DFT results

Crystal	Space group	Case	Method	Magnetization M [Bohr magnetons per atom]	experiment
Ti₃VO₈	Cm	-	rev-vdW-DF2+U	0.08	-
V₃InO₆	R3	constrained to the V₃GaO₆ lattice	PBE	0.20	-
FeCoPtNi	Pmmm	-0.75% uniaxial strain along [010]	RPBE	1.40	unstrained Fe0.25Co0.25Ni0.25Pt0.25 (alloy, Fm-3m): saturation moment per atom = 1.464 μB (magnetization isotherm at 50 K)
Co₂NiCu	I4/mmm	-	PBEsol	0.98	-
MnFeCo₃Ni₃	P4̄m2	12 GPa	PBEsol	1.26	-
FePd₂Pt	Pmmm	-	PBE	0.98	-
Fe2Co3Ni2	I4mm	+1.2% uniaxial strain along [110]	PBE	1.60	-
WTi₂ReS₈	P3m1	-	PBE+D3(BJ)	0.04	-
Li₂ZrMn₃O₈	Cc	-	r²SCAN	0.00	-
Co₅Pt₃Pd₂	P2/m	ferromagnetic configuration	LDA (VWN)	1.07	-
L12 Fe₃Ge	-	-	PBE	1.57	saturation moment per atom = 1.65 μB (cubic)
CeZn₅	P6/mmm	biaxially strained by +2.4% in the (112̄0) plane	PBEsol	0.10	-